With DFT-PBE, we obtain for hexagonal close-packed Re (remark: without LO-TO splitting) a top zone-centre optical mode of 114 cm-1.
Calculations on Ba2TiZrO6 in #99 with DFT-PBEsol (remark: without LO-TO splitting) yield a top zone-centre optical mode of 747 cm-1.
With MACE-MPA-0 (machine-learned potential), we obtain for NiCuAl2 in #123 (+3.6% biaxial (001) strain at constant perpendicular cell length) (remark: without LO-TO splitting) a top zone-centre optical mode of 286 cm-1.
With PET-OMat-S (machine-learned potential), we obtain for Al5Sb3Bi2 in #160 (remark: without LO-TO splitting) a top zone-centre optical mode of 309 cm-1.
Calculations on InP with PET-MAD-S 1.6 (machine-learned potential) (remark: without LO-TO splitting) yield a top zone-centre optical mode of 292 cm-1. When InP (F-43m) is measured, the highest zone-centre phonon is 304 cm⁻¹ (at room temperature, by Raman scattering, on a single crystal).
With PET-OMat-S+D3(BJ) (machine-learned potential), we obtain for KCuH3 in #140 (remark: doubtful: the cells may differ in a second way, such as a distortion that only some of them made, so their differences needn't come from the stated change; without LO-TO splitting) a top zone-centre optical mode of 1527 cm-1.
With DFT (LDA), we obtain for InGaAl2N4 in #156 (remark: without LO-TO splitting) a top zone-centre optical mode of 801 cm-1.
With DFT-PBEsol, we obtain for Li4NiHg2Sn in #160 (remark: without LO-TO splitting) a top zone-centre optical mode of 407 cm-1.
With DFT (r2SCAN), we obtain for Cu2ZnGeTe4 in #121 (+1.5% [001] uniaxial strain) (remark: without LO-TO splitting) a top zone-centre optical mode of 222 cm-1.
With DFT (r2SCAN), we obtain for ZrN in #194 (remark: without LO-TO splitting) a top zone-centre optical mode of 623 cm-1.
With PET-OMat-S (machine-learned potential), we obtain for a sheet of InSe (-1% biaxial strain in its plane) (remark: without LO-TO splitting) a top zone-centre optical mode of 218 cm-1.
With PET-OMat-S (machine-learned potential), we obtain for Mn2Fe5Pt in Amm2 (remark: without LO-TO splitting) a top zone-centre optical mode of 300 cm-1.
Calculations on Li2TlBiCl6 in Fm-3m with DFT-PBEsol (remark: without LO-TO splitting) yield a top zone-centre optical mode of 273 cm-1.
With DFT (LDA), we obtain for L10 NiCu in #123 ((001) plane strained biaxially by -0.8%) (remark: without LO-TO splitting) a top zone-centre optical mode of 300 cm-1.
With MACE-MPA-0 (machine-learned potential), we obtain for Cd2Hg2Se3Te in Pm (remark: without LO-TO splitting) a top zone-centre optical mode of 156 cm-1.
Calculations on MnZn in #221 with RPBE (remark: not the ground state; without LO-TO splitting) yield a top zone-centre optical mode of 216 cm-1.
With PBE+D3(BJ), we obtain for TaS2 in #166 (remark: without LO-TO splitting) a top zone-centre optical mode of 379 cm-1. As measured, TaS2 (2H, P63/mmc) has a highest zone-centre phonon of 400 cm⁻¹ (Raman spectroscopy).
With PET-OMat-S (machine-learned potential), we obtain for Mo3Co in Pm-3n (remark: without LO-TO splitting) a top zone-centre optical mode of 290 cm-1.
Calculations on CaSbBr in #69 with SevenNet-0 (machine-learned potential) (remark: without LO-TO splitting) yield a top zone-centre optical mode of 169 cm-1.
With non-SCC DFTB (tight binding), we obtain for cubic diamond (C) (+1% biaxial (111) strain at constant perpendicular cell length) (remark: without LO-TO splitting) a top zone-centre optical mode of 1347 cm-1. As measured, unstrained C (diamond, Fd-3m) has a highest zone-centre phonon of 1332 cm⁻¹ (single crystal, T2g, Raman).
Calculations on HfZrS2Se2 in #6 with PET-OMat-S+D3(BJ) (machine-learned potential) (remark: without LO-TO splitting) yield a top zone-centre optical mode of 310 cm-1.
With SevenNet-0 (machine-learned potential), we obtain for Ga2PBr in #123 (remark: without LO-TO splitting) a top zone-centre optical mode of 116 cm-1.
With PET-MAD-S 1.6+D3(BJ) (machine-learned potential), we obtain for cubic Ba2BiTaO6 in #225 (+1.5% [001] uniaxial strain) (remark: without LO-TO splitting) a top zone-centre optical mode of 788 cm-1.
Calculations on Co5Ag6Au in #156 with EAM (force field) (remark: without LO-TO splitting) yield a top zone-centre optical mode of 276 cm-1.